{"compound": "(010) ZrTiN surface", "space_group": "C2/m", "system": "film thickness 6.3 Å", "method": "HSE", "density of states within about 0.2 eV of the Fermi level [states/eV per atom]": 0.588}
{"compound": "CaPtZn3", "space_group": "Cmcm", "method": "SOGGA", "density of states within about 0.2 eV of the Fermi level [states/eV per atom]": 0.357}
{"compound": "MoMnFeAl", "space_group": "F-43m", "system": "(110) surface, 6.1 Å film", "method": "rMS-RPBEl", "density of states within about 0.2 eV of the Fermi level [states/eV per atom]": 0.622, "spin polarisation near the Fermi level [%]": -52.49, "largest spin moment on one atom [μB]": 3.209}
{"compound": "MgIn2", "space_group": "Cm", "method": "r²SCAN", "density of states within about 0.2 eV of the Fermi level [states/eV per atom]": 0.413}
{"compound": "V4Mo5", "space_group": "C2/m", "method": "GGA-PBEsol", "density of states within about 0.2 eV of the Fermi level [states/eV per atom]": 0.615, "shear modulus (Hill average) [GPa]": 95.98, "Young's modulus (Hill average) [GPa]": 254.8, "Poisson's ratio (Hill average)": 0.327, "longitudinal speed of sound in a polycrystal [km/s]": 6.488, "transverse speed of sound in a polycrystal [km/s]": 3.287}
{"compound": "RhAl4Ge", "space_group": "I41/amd", "system": "(110) surface, 6.3 Å film", "method": "GGA-PBEsol", "density of states within about 0.2 eV of the Fermi level [states/eV per atom]": 0.453}
{"compound": "(101) Mg3IrAu2 surface", "space_group": "P4/mmm", "system": "film thickness 15.0 Å", "method": "r²SCAN", "density of states within about 0.2 eV of the Fermi level [states/eV per atom]": 0.365}
{"compound": "Ti5Si", "space_group": "Cmmm", "method": "HISS", "density of states within about 0.2 eV of the Fermi level [states/eV per atom]": 0.525}
{"compound": "Ba2SrMg", "space_group": "P4mm", "system": "(110) surface, 6.0 Å film", "method": "LDA", "density of states within about 0.2 eV of the Fermi level [states/eV per atom]": 0.874}
{"compound": "Hf2Se3", "space_group": "C2/c", "method": "v2-sregTM", "density of states within about 0.2 eV of the Fermi level [states/eV per atom]": 0.446}
{"compound": "(110) Pd2ZnIn surface", "space_group": "Fm-3m", "system": "film thickness 4.4 Å", "method": "HSE", "density of states within about 0.2 eV of the Fermi level [states/eV per atom]": 0.349}
{"compound": "(100) SrRuGe3 surface", "space_group": "I4mm", "system": "film thickness 11.1 Å", "method": "r²SCAN+SOC", "density of states within about 0.2 eV of the Fermi level [states/eV per atom]": 0.542}
{"compound": "TiTa2NbC4", "space_group": "P4mm", "method": "r²SCAN", "density of states within about 0.2 eV of the Fermi level [states/eV per atom]": 0.327}
{"compound": "LaO2", "space_group": "P-1", "system": "(100) surface, 8.8 Å film", "method": "GGA-PBEsol", "density of states within about 0.2 eV of the Fermi level [states/eV per atom]": 0.726}
{"compound": "TbTiSi", "space_group": "P4/nmm", "method": "GGA-PBEsol", "density of states within about 0.2 eV of the Fermi level [states/eV per atom]": 3.056, "spin polarisation near the Fermi level [%]": -67.82, "largest spin moment on one atom [μB]": 6.074, "measured": "ordered moment 8.5 μB (for Tb, 2 K, neutron powder diffraction)"}
{"compound": "(11-20) Ni3CuAl3 surface", "space_group": "R3m", "system": "film thickness 5.3 Å", "method": "LDA", "density of states within about 0.2 eV of the Fermi level [states/eV per atom]": 1.066, "spin polarisation near the Fermi level [%]": -37.34, "largest spin moment on one atom [μB]": 0.596}